Simulation summary

AlB2-type CrB2 (P6/mmm), -0.5% uniaxial strain along [0001] by DFT-PBEsol → unit cell dimension a 2.990 Å, c-axis length 2.870 Å, ρ 5.500 g/cm^3, mean nearest-neighbour distance 1.899 Å, d_min(B–first shell) 1.726 Å, longest B–X distance (X = first-shell neighbor) 1.726 Å; vs lab value: unstrained CrB2 (AlB2 type, P6/mmm): density 5.16 g/cm³ (X-ray); unstrained CrB2 (P6/mmm): a = 2.972, c = 3.069 Å (polycrystal, X-ray diffraction)
tetragonal CdO2S12Si4Sr4Zn (#81) by DFT-PBEsol (remark: without LO-TO splitting) → highest Γ-point phonon frequency 863 cm-1
tetragonal Ca2Ge3LiPt4 (#115) by DFT-PBEsol → electronic density of states near the Fermi level (within about 0.2 eV) 0.539 states/eV per atom, elastic tensor component C11 128.6 GPa, elastic tensor component C12 79.54 GPa, elastic tensor component C13 106.7 GPa, elastic tensor component C33 164.9 GPa, elastic tensor component C44 39.98 GPa
ScAu6Zn (P4/mmm) by DFT (r2SCAN) → volume 17.5 Å3/atom
MgCdHgS3 (C2221) by SG4 → volume 24.2 Å3/atom
tetragonal HfNi2Si4Zr (#99), at p = 4 GPa by DFT-PBEsol → electronic density of states near the Fermi level (within about 0.2 eV) 0.601 states/eV per atom
monoclinic AgCa2ScTe4 (#10) by DFT (r2SCAN) → volume 29.6 Å3/atom
orthorhombic Hf2Si4TaV (#47) by DFT (r2SCAN) → volume 15.7 Å3/atom
tetragonal BaHf2O6Sr (#121) by B3LYP → calculated minimum direct energy gap 5.859 eV
monoclinic BaHfO8Sb2 (#12) by hybrid DFT (HSE06) → CBM effective mass 0.48 m_e
rhombohedral Mg4Se5Zn (#160) by PET-OMAD-S (machine-learned potential) → volume 25.4 Å3/atom
rhombohedral F6PdSn (#166) by DFT (r2SCAN) → CBM effective mass 0.57 m_e
triclinic BiI4Te2 (#2) by r²SCAN+D3(BJ) (remark: doubtful) → orientationally averaged effective hole mass (harmonic average) 0.857 m_e
hexagonal Cl5Sb (#194), at p = 1.5 GPa by HSE06+D3 → calculated band gap E_g 2.92 eV
Pt4NiCu3 (P4/mmm), -1.5% uniaxial strain along [100] by DFT-PBEsol → c-axis length 7.179 Å, ρ 16.27 g/cm^3, mean nearest-neighbour distance 2.603 Å, d_min(Ni–first shell) 2.595 Å, longest Ni–X distance (X = first-shell neighbor) 2.706 Å, average lateral strain 0.645 %
rhombohedral Cd2Mg2S3Se (#160) by TASK → calculated band gap E_g 2.93 eV
hexagonal Ga3Ge2Mg3Pt (#189) by PET-MAD-S 1.6 (machine-learned potential) → enthalpy of formation -0.37 eV per atom
orthorhombic NaSe3SrY (#63) by DFT (r2SCAN) → orientationally averaged effective hole mass (harmonic average) 0.578 m_e
monoclinic BiP2SbTe6 (#8), (100) biaxial strain, ε = -3% by r²SCAN+D3(BJ) → volume 29.7 Å3/atom
monoclinic CoMn2O4S2 (#8), +0.8% strain applied along the [010] axis by r²SCAN+rVV10 → electronic density of states near the Fermi level (within about 0.2 eV) 0.267 states/eV per atom, maximum spin magnetic moment on a single atom 2.752 Bohr magnetons, E_strained − E_unstrained 0.586 meV per atom, uniaxial stress (tension positive) 1.316 GPa
monoclinic CoI3 (#12), +1.6% strain applied along the [010] axis by GLLB-SC (remark: doubtful) → orientationally averaged effective hole mass (harmonic average) 0.801 m_e
cubic FeIr3 (#221), +0.8% strain applied along the [001] axis by DFT (r2SCAN) → total magnetic moment per atom 0.00 μB/atom
tetragonal Al2Mo5Ti (#115) by DFT (LDA) → electronic density of states near the Fermi level (within about 0.2 eV) 0.563 states/eV per atom
monoclinic CoPt3 (#12), all spins aligned parallel by AM05 → calculated band gap E_g 0.00 eV